DFT results

Rb2SrPbBr6 (space group P21/c), -1.2% uniaxial deformation along [100] by PBE => lattice parameter along the a axis 11.49 Å, length of lattice vector b 8.127 Å, length of lattice vector c 8.505 Å, D_calc 3.952 g cm⁻³, mean nearest-neighbor separation 3.132 Å, shortest Rb–neighbor distance in the first coordination shell 3.464 Å
In6PAs5 (space group P3m1) by SevenNet-l3i5 (machine-learned potential) => bulk modulus 50 GPa
ZrTi4N5 (space group Immm), +2% biaxial strain in the (001) plane, other dimensions held by r2SCAN => calculated E_g 0.0 eV
Mg10TlIn (space group C2), biaxially strained by -3.6% in the (001) plane by PET-MAD-S 1.6 (machine-learned potential) => strain-induced change in total energy 12.48 meV per atom, average in-plane stress (tensile positive) -2.441 GPa
Ta2NbP3 (space group Amm2) by PBEsol => D_calc 9.773 g cm⁻³, mean nearest-neighbor separation 2.519 Å, lattice parameter along the a axis 3.317 Å, length of lattice vector b 3.285 Å, length of lattice vector c 17.08 Å, average distance from the P site to its 6 nearest neighbors 2.520 Å
CuIn2 (space group Fm-3m), on the lattice of AuIn2 by PBEsol => lowest ω_opt(Γ) (< 0 if imaginary) 95.06 1/cm
B3NPAs (space group P3m1) by revTPSS => calculated E_g 0.0 eV
Al5GaP6 (space group P31m) by PBE => θ_D^el 507.8 K
CdHg5Te6 (space group C2) by PET-OMat-S (machine-learned potential) => bulk modulus 14 GPa
MnGa4 (space group Im-3m), biaxially strained by -1.2% in the (001) plane by PBEsol => calculated E_g 0.0 eV [lab value: unstrained MnGa4 (Im-3m): band gap = 0 eV (a metal, no gap)]
CoFeNi2 (space group P4mm), -2% uniaxial deformation along [001] by PBE => net spin moment 1.4 μB/atom
beta-Cu2HgI4 (space group I-42m) by PET-OMAD-S (machine-learned potential) => bulk modulus 18 GPa
ordered Hf0.5Ti0.5Ge0.5Si1.5 (space group C2), biaxially strained by -0.8% in the (010) plane by PET-OMat-S (machine-learned potential) => strain-induced change in total energy 2.165 meV per atom, average in-plane stress (tensile positive) -2.836 GPa
ordered GaSe0.25S0.75 (space group P3m1), biaxially strained by +1.5% in the (0001) plane by PET-OMat-S+D3(BJ) (machine-learned potential) => strain-induced change in total energy 4.090 meV per atom, average in-plane stress (tensile positive) 1.873 GPa
SnPt2S2Te3Se, sheet, +2.4% uniaxial strain along a shortest lattice vector, other dimensions held by PBE0@PBE (remark: doubtful) => E_vac − E_CBM 3.7 eV
PbSi2 (space group C2/m), fixed SnSi2 cell by PBE => electronic DOS g(E_F) 0.054 states/eV per atom
Na2CoO2F (space group P-3m1) by PBE+U => average volume per atom 10 Å³ per atom
merenskyite (PdTe2), biaxially strained by +3.6% in the (0001) plane by RPBE => D(E) averaged from about 0.2 eV below to about 0.2 eV above E_F 0.507 states/eV per atom, Fermi velocity averaged over the Fermi surface 5.915 10⁵ m/s, strain-induced change in total energy 20.86 meV per atom, average in-plane stress (tensile positive) 3.415 GPa
hexagonal H2CdO2 by PET-OMAD-S+D3(BJ) (machine-learned potential) => average volume per atom 9 Å³ per atom [lab value: H2CdO2 (Cm): volume = 9.85 Å³/atom (diffraction)]
chalcopyrite AgGaS2 by LDA => calculated direct gap E_g,dir 1.082 eV [lab value: band gap = 2.7 eV (77 K, photoluminescence excitation)]
Na5LiS6 (space group Amm2), biaxially strained by -2.25% in the (001) plane by PBE => lattice parameter along the a axis 5.197 Å, length of lattice vector b 12.84 Å, length of lattice vector c 7.686 Å, D_calc 2.036 g cm⁻³, mean nearest-neighbor separation 2.492 Å, shortest Li–neighbor distance in the first coordination shell 2.773 Å
ordered Hg0.25Zn0.75Se0.5Te0.5 (space group P3m1), biaxially strained by -3% in the (0001) plane by HSE06+D3(BJ) => calculated direct gap E_g,dir 0.206 eV
BaSr2Ti3O9 (space group P-3m1), biaxially strained by -2% in the (0001) plane by rigid-ion Morse (force field) => average volume per atom 12 Å³ per atom
SC16 GaAs (space group Pa-3), at 4 GPa by PBEsol => average volume per atom 20 Å³ per atom [lab value: GaAs (F-43m) at ambient pressure: volume = 22.59 Å³/atom (diffraction)]
Lu3InN4 (space group I4/mmm) by PET-OMAD-S (machine-learned potential) => bulk modulus 124 GPa
InGa3Al3As7 (space group Cm) by PBE (remark: doubtful: it includes the strain energy of another functional's geometry) => E_form -0.4 eV/atom
HfGeSiO6 (space group P2) by PBEsol => E_form -2.5 eV/atom
ordered Sn0.125Ge0.875 (space group R3), +3.6% (0001) biaxial strain, out-of-plane dimension fixed by SCAN => D(E) averaged from about 0.2 eV below to about 0.2 eV above E_F 0.272 states/eV per atom
CdZnS2 (space group P3m1) by PET-MAD-S 1.6 (machine-learned potential) => average volume per atom 22 Å³ per atom
AlSb (space group F-43m) by HSE06@PBE => calculated E_g 1.7 eV [lab value: band gap = 1.6 eV (sphalerite, 298 K)]
WMo3 (space group P2/m) by PW91 => calculated E_g 0.0 eV
NbRu3O8 (space group Cmmm), -4.5% uniaxial deformation along [100] by GFN1-xTB (tight binding) (remark: doubtful: it relaxed to a cell whose proportions differ from the given one's by over 8%) => strain-induced change in total energy 17.83 meV per atom, applied uniaxial stress (σ > 0 for tension) -13.05 GPa